Calculated properties

According to HISS+SOC, lutetium orthoniobate (C2/m, monoclinic) has a calculated smallest direct gap of 6.197 eV.
According to DFT-PBEsol, a (1 1 0)-oriented Pt3Ag2 surface (I4/mmm, tetragonal) (5.9 Å slab) has a density of states within about 0.2 eV of the Fermi level of 1.202 states/eV per atom.
At the DFT-HSE06 level, Li2ZnGeO4 (Pmn21) shows a volume of 11 Å³/atom.
At the DFT-r2SCAN level, Bi incorporated on the Ge sublattice (site 4 of 5) in SnGe5 (P63mc, hexagonal) (substitution level 1/40) shows a calculated gap between filled and empty levels of 0.000 eV.
At the DFT-HSE06 level, digallium pentatelluride (I4/m, tetragonal) shows a calculated widest gap near the Fermi level of 1.627 eV and a calculated gap between filled and empty levels of 1.627 eV. In the lab, Ga2Te5 (I4/m) shows a smallest direct gap of 1.36 eV (film, optical absorption corrected for scattering).
At the SCAN+rVV10 level, a neutral N vacancy defect (next to 2 S) in VS2N3Cl2 (P-1, triclinic) (32-atom supercell, elemental reference states) (remark: doubtful: it includes the strain energy of another functional's geometry) shows a defect formation energy of -0.1 eV.
According to DFT-PBEsol, Pb2CN2Br2 (C2/m, monoclinic) has a mean electronic relative permittivity of 5.938 and a long-wavelength refractive index (mean over directions) of 2.437.
At the SCAN+rVV10 level, a thin film exposing the (010) face of barium silicide (with a thickness of about 8 Å) shows an ionization energy of 3.6 eV.
According to PBEsol+U, Br substituting for S in UOS (P4/nmm) (1 in 8) (remark: doubtful) has a density of states within about 0.4 eV of the Fermi level of 0.131 states/eV per atom and a spin polarisation near the Fermi level of 56.23 %.
At the DFT-PBEsol level, a neutral H interstitial in Mn2Zn5Ga (Pbam) (32-atom cell) shows a density of states within about 0.4 eV of the Fermi level of 0.427 states/eV per atom, a spin polarisation near the Fermi level of -6.48 %, a net spin moment of the cell of 19.54 μB and a largest spin moment on one atom of 2.698 μB.
At the DFT-HSE06 level, the (010) surface of Ca2CrSbO6 (P21/c) (8.3 Å film) shows a work function of 5.4 eV.
At the DFT-HSE06 level, CaCl2-type platinic oxide (remark: doubtful: it includes the strain energy of another functional's geometry) shows an energy of formation of -0.5 eV/atom. Experimentally, PtO2 (phase not stated) has a formation enthalpy of -134 kJ/mol (298 K).
According to rev-vdW-DF2, a neutral Te vacancy defect in Hf4S2Se5Te (Pm, monoclinic) (supercell of 48 atoms) (remark: doubtful) has a calculated widest gap near the Fermi level of 0.450 eV.
At the DFT-PBEsol level, CoPtNi2 (I-4m2, tetragonal) shows an energy of formation of -0.1 eV/atom.
At the DFT-r2SCAN level, Pd incorporated on the Ir sublattice (site 1 of 3) in Sr2MgIr4Sb3 (C222, orthorhombic) (substitution level 1/12) shows a lattice constant a of 6.236 Å, a lattice constant b of 6.248 Å, a lattice constant c of 11.07 Å, a mean distance from the doped site to its 4 nearest neighbours of 2.675 Å and a change in volume per atom of 0.681 %.
According to MS-PBEl, a (1 0 0)-oriented BeGeN2 surface (Pna21, orthorhombic) (12.9 Å slab) has an electron affinity of 3.7 eV.
According to vdW-DF2, Li2IrBr6 (P-31m) has a volume of 27 Å³/atom.
At the TASK level, Y incorporated on the Sr sublattice in RaSrBr4 (R-3m, rhombohedral) (substitution level 1/4) shows a net spin moment of the cell of 0.991 μB and a largest spin moment on one atom of 0.801 μB.
At the DFT-PBEsol level, Se incorporated on the Sb sublattice (site 1 of 8) in In3Ga4AlSb8 (Pm, monoclinic) (substitution level 1/16) shows a calculated gap between filled and empty levels of 0.000 eV.
According to DFT-HSE06, Br incorporated on the F sublattice (next to 1 Ga) in weberite-type MgAg2GaF7 (substitution level 1/28) has a lattice constant a of 7.341 Å, a lattice constant b of 10.38 Å, a lattice constant c of 7.911 Å, a mean distance from the doped site to its nearest neighbour of 2.518 Å and a change in volume per atom of 3.206 %.
At the MGGAC level, a (1 1 0)-oriented NbRhAu surface (I4mm, tetragonal) (11.9 Å slab) shows a density of states within about 0.2 eV of the Fermi level of 0.618 states/eV per atom.
According to DFT-r2SCAN, a neutral Ar interstitial in Sr2Rh4AgSn3 (P-4m2) (30-atom cell, from the pure elements) has a defect formation energy of 4.8 eV.
At the r2SCAN+D3(BJ)-ATM level, a (0 1 0)-oriented Rb2CdFCl3 surface (Immm, orthorhombic) (12.9 Å slab) shows an ionization energy of 6.4 eV.
According to DFT-r2SCAN, FeCo3Ni3 (P63/m) has a density of states within about 0.4 eV of the Fermi level of 0.662 states/eV per atom, a spin polarisation near the Fermi level of -59.69 % and a largest spin moment on one atom of 3.001 μB.